Compound; Symmetry; Case; observed; Method; Remark; Result
TaNiGa; -; (110) film, about 12 Å thick, with Sn for the outermost Ga; -; HISS+SOC; -; theoretical bandgap energy 0.0 eV
orthorhombic MoHfO4; #65; (100) facet, 13.4 Å film; -; HSE06; doubtful; theoretical bandgap energy 0.5 eV
tetragonal CsClF; #139; (110) facet, 9.0 Å film; -; HISS; -; theoretical minimum direct band gap 5.851 eV
Ca3SiO; Imma; -; Ca3SiO (Pnma): volume = 20.98 Å³/atom (diffraction); PBEsol; -; volume 20 A^3/atom
U3Si; I4/mcm; (101) surface, 9.7 Å film; -; r2SCAN; -; average DOS within approximately ±0.2 eV of the Fermi level 2.272 states/eV per atom
orthorhombic AuTiHfN; #63; (001) facet, 8.6 Å film; -; TM; -; workfunction 3.9 eV
Au3Sb2; R-3m; -; -; r2SCAN+SOC; -; average DOS within approximately ±0.4 eV of the Fermi level 0.433 states/eV per atom
cubic Al12Re; #204; point defect In_Al, 8.33% In; -; WC; -; average DOS within approximately ±0.4 eV of the Fermi level 0.260 states/eV per atom